formula  space group  case  method  remark  result  experiment
monoclinic ordered In$_{0.75}$Al$_{0.25}$N  Pm, no. 6  -  GW (G0W0 from HSE06)  -  calculated min. direct gap 1.550 eV  -
tetragonal ordered AuBr$_{0.5}$I$_{0.5}$  P$\bar{4}$2$_{1}$m, no. 113  +0.5% [110] uniaxial strain  DD-r2SCANH+SOC  -  calculated min. direct gap 2.785 eV  -
tetragonal HgCd$_{2}$S$_{3}$  I$\bar{4}$m2, no. 119  -  revPBE0  -  calculated min. direct gap 2.175 eV  -
tetragonal MgAg$_{2}$GeS$_{4}$  I$\bar{4}$, no. 82  -  GGA-PBEsol  -  calculated min. direct gap 1.119 eV  -
tetragonal Rb$_{2}$AuI  P4/mmm, no. 123  -  HSE12s  -  calculated min. direct gap 2.719 eV  -
ilmenite-type zinc metasilicate  -  -  evGW0@r2SCAN  -  calculated min. direct gap 7.037 eV  -
orthorhombic In$_{2}$AlAs$_{3}$  C222$_{1}$, no. 20  in the In$_{2}$AlP$_{3}$ lattice  HSE12  -  calculated min. direct gap 2.111 eV  -
Ba2CdWO6  I4/m  at 6 GPa  r2SCAN+D3(BJ)-ATM  -  calculated min. direct gap 3.777 eV  -
orthorhombic Ca$_{3}$SiO  Imma, no. 74  -2% (001) biaxial strain  HSE  -  calculated min. direct gap 0.481 eV; strain energy E$_{s}$ 7.960 meV per atom; mean in-plane stress (negative in compression) -3.149 GPa  unstrained Ca3SiO (Imma): band gap 0.87 eV (powder, diffuse reflectance)
monoclinic scandium tantalate (ScTaO$_{4}$)  P2$_{1}$/c, no. 14  -  GW (G0W0 from HSE06)  -  calculated min. direct gap 4.584 eV  -
Mg4SSeTe2  P3m1  -  GGA-PBEsol  -  calculated min. direct gap 1.677 eV  -
GeSiC2  P-6m2  +0.5% uniaxial strain along [11-20]  M11  -  calculated min. direct gap 6.697 eV  -
monoclinic InAl$_{7}$N$_{5}$AsP$_{2}$  Pm, no. 6  under uniaxial strain of +2% in the [010] direction, other dimensions fixed  HSE  -  calculated min. direct gap 0.564 eV  -
tetragonal Al$_{3}$BN$_{2}$P$_{2}$  P$\bar{4}$m2, no. 115  -  LDA  -  calculated min. direct gap 0.332 eV  -
monoclinic Al$_{4}$S$_{4}$TeSe  Cm, no. 8  -  HSEsol  -  calculated min. direct gap 1.900 eV  -
CsAgSnCl6  P312  +6.75% shear strain between [11-20] and [1-100]  r2SCAN0  -  calculated min. direct gap 4.342 eV  -
monoclinic HfZrS$_{3}$Te  Cm, no. 8  +1.5% biaxial strain in (100), no Poisson relaxation  rVV10  doubtful: the gap is so narrow that the bands may be crossed or inverted  calculated min. direct gap 0.242 eV  -
Na2CuTaS4  I-42m  -  HSEsol  -  calculated min. direct gap 2.853 eV; single-crystal elastic constant C11 49.72 GPa; single-crystal elastic constant C12 33.27 GPa; single-crystal elastic constant C13 31.59 GPa; single-crystal elastic constant C33 65.37 GPa; single-crystal elastic constant C44 -2.62 GPa  -
Mg2Hg2Zn3Te7  R3m  -  PBEsol0+SOC  -  calculated min. direct gap 1.580 eV  -
KTe  Pbam  -1.6% biaxial strain in the (001) plane  HSE  -  calculated min. direct gap 1.681 eV  -
trigonal MgCd$_{3}$Hg$_{2}$S$_{6}$  P3m1, no. 156  +1.6% [11$\bar{2}$0] uniaxial strain  HSE  -  calculated min. direct gap 1.318 eV; strain energy E$_{s}$ 1.043 meV per atom; axial stress under uniaxial loading (tensile positive) 0.833 GPa  -
monoclinic ordered InSb$_{0.75}$P$_{0.25}$  Cm, no. 8  under uniaxial strain of +2% in the [001] direction, other dimensions fixed  HISS  -  calculated min. direct gap 0.260 eV; strain energy E$_{s}$ 3.965 meV per atom; axial stress under uniaxial loading (tensile positive) 1.899 GPa  -
Ba6Te2S3Se  C2  -  HSE  -  calculated min. direct gap 2.776 eV  -
ScAlN2  R-3m  at 2.5 GPa  PBE0  -  calculated min. direct gap 4.622 eV  -
InGaN2  R-3m  -  HSE  -  calculated min. direct gap 1.901 eV  In0.5Ga0.5N (alloy, wurtzite, P63mc): band gap 1.75 eV (film, 295 K, optical absorption)
tetragonal lithium niobate (LiNbO$_{3}$)  P4mm, no. 99  -  TPSSh  -  calculated min. direct gap 3.683 eV  LiNbO3 (R3c): smallest direct gap 4.0 eV (single crystal, 298 K, direct transition)
rhombohedral Rb$_{3}$WO$_{3}$F$_{3}$  R3, no. 146  -  r2SCAN+D3(BJ)  -  calculated min. direct gap 5.025 eV  -
BaPdO3  P6322  on the lattice of CaPdO3  r²SCAN  -  calculated min. direct gap 2.209 eV  -
hexagonal KCdP  P$\bar{6}$m2, no. 187  -  HSE  -  calculated min. direct gap 0.959 eV  -
tetragonal Na$_{2}$CuNbS$_{4}$  I$\bar{4}$2m, no. 121  -  HSE  -  calculated min. direct gap 2.477 eV  -
orthorhombic InAl$_{5}$PAs$_{5}$  Pmm2, no. 25  2 GPa  mBJ  -  calculated min. direct gap 2.014 eV  -
diamond-cubic Ge  Fd-3m  at 2 GPa  WC  doubtful: the gap is so narrow that the bands may be crossed or inverted  calculated min. direct gap 0.095 eV  -